Q: What does LDA give for S₈SnV₂W [Pmm2]?
A: The calculated band gap is 0.00 eV.

Task: estimate the PBEsol result for argutite (germanium dioxide) (+2% axial strain along [110] at fixed cross-section).
Answer: calculated band gap 1.37 eV
When unstrained GeO2 (rutile, P42/mnm) is measured, the band gap is 4.68 eV (10 K, optical absorption).

Task: estimate the MS-PBEl result for Sr3Ga2SnPb [Imm2].
Answer: calculated band gap 0.00 eV

Q: What does vdW-DF3-opt2 give for Cl₂Mg₂S [P-3m1]?
A: The calculated band gap is 3.91 eV.

Q: What does HLE16 give for Al₆AsBP₆ [R3m]?
A: The calculated band gap is 0.91 eV.

Task: estimate the SG4 result for AlAs₈GaIn₆ [R3m].
Answer: calculated band gap 0.00 eV

Task: estimate the HSE06 result for Ca6Se3Te2S [C2/m].
Answer: calculated band gap 2.71 eV

Q: What does r2SCAN give for Mn3Si [P63/mmc] (on the lattice of Mn3Ge)?
A: The calculated band gap is 0.00 eV.
In experiments on unstrained Mn3Si (Fm-3m), the band gap is 0 eV (metallic, no gap).

Task: estimate the HSE06 result for NiSbY [P6₃/mmc].
Answer: calculated band gap 0.00 eV

Task: estimate the HSE06 result for Sc2CS [R3m] (+2% biaxial strain in the (0001) plane, other dimensions held).
Answer: calculated band gap 0.88 eV

Q: What does r2SCAN+rVV10 give for MnIn [P6/mmm]?
A: The calculated band gap is 0.00 eV.

Q: What does PBEsol give for AlBN₄Sc₂ [P3m1]?
A: The calculated band gap is 2.62 eV.

Task: estimate the HSE06 result for Al₂InSrZn [Imm2].
Answer: calculated band gap 0.00 eV

Task: estimate the LDA result for CdPbSb₂ [I-42d].
Answer: calculated band gap 0.00 eV

Task: estimate the LC-ωPBE result for lanthanum fluoride selenide [R-3m].
Answer: calculated band gap 7.94 eV
When LaSeF (P4/nmm) is measured, the band gap is 2.3 eV (powder, diffuse reflectance).

Q: What does HSE06 give for SSc₂Te [P6₃/mmc] (-3.6% isotropic strain within the (0001) plane)?
A: The calculated band gap is 0.00 eV.

Q: What does vdW-DF3-opt1 give for Ca3MoO6 [C2/m]?
A: The calculated band gap is 2.34 eV.

Q: What does HSE06 give for rubidium iodate [R3m]?
A: The calculated band gap is 4.23 eV.
In experiments on RbIO3 (R3m), the band gap is 4.0 eV (powder).

Q: What does LDA give for As₂Ga₃InN₂ [P3m1]?
A: The calculated band gap is 0.00 eV.

Task: estimate the HSE06 result for barium yttrium oxide [Fd-3m] (biaxially strained by +2.25% in the (110) plane, cell otherwise fixed).
Answer: calculated band gap 4.65 eV

Task: estimate the r2SCAN result for AsB₂Ga₂N₃ [Cm].
Answer: calculated band gap 0.33 eV

Task: estimate the MS-PBEl result for BaSrCa2Zn2Te6 [Amm2].
Answer: calculated band gap 1.79 eV

Q: What does PBEsol give for In₃SbSe₂ [Immm] (at p = 0.5 GPa)?
A: The calculated band gap is 0.00 eV.

Q: What does r2SCANh give for O₄SiSn [Cmmm]?
A: The calculated band gap is 3.94 eV.